First-principles data

According to PBE, tetragonal Cr5CoB4 in P4/m (no spin) has an average volume per atom of 8.8 Å³ per atom.

At the r²SCAN+rVV10 level, Ca(OH)2·H2O in P21/m shows an average volume per atom of 9.3 Å³ per atom.

At the r²SCAN+rVV10 level, monoclinic TlAlTi2O6 in Cm shows an average volume per atom of 13.2 Å³ per atom.

At the r²SCAN level, orthorhombic W2Co3Be in Cmcm shows an average volume per atom of 11.8 Å³ per atom.

According to r²SCAN+U, trigonal LiFeO2 (lithium iron dioxide) in P-31m has an average volume per atom of 8.6 Å³ per atom.

According to r²SCAN, trigonal K2FeS2F in P-3m1 has an average volume per atom of 20.2 Å³ per atom.

As measured, Na3Sb (P63/mmc) has a volume of 29.48 Å³/atom (diffraction). According to r²SCAN, hexagonal trisodium antimonide has an average volume per atom of 29.1 Å³ per atom.

In the lab, Cs3BiCl6 (C2/c) shows a volume of 36.04 Å³/atom (diffraction). According to r²SCAN+rVV10, Cs3BiCl6 in R-3c has an average volume per atom of 38.9 Å³ per atom.

At the r²SCAN+rVV10 level, TlLuS2 in R-3m shows an average volume per atom of 24.7 Å³ per atom.

At the r²SCAN level, cubic GaCr4S8 in F-43m shows an average volume per atom of 18.5 Å³ per atom.

At the r²SCAN+rVV10 level, trigonal K2Y3Te4 in P-3m1 shows an average volume per atom of 36.0 Å³ per atom.

At the PBE level, tetragonal TiAlSi2 in I4/mmm shows an average volume per atom of 14.4 Å³ per atom.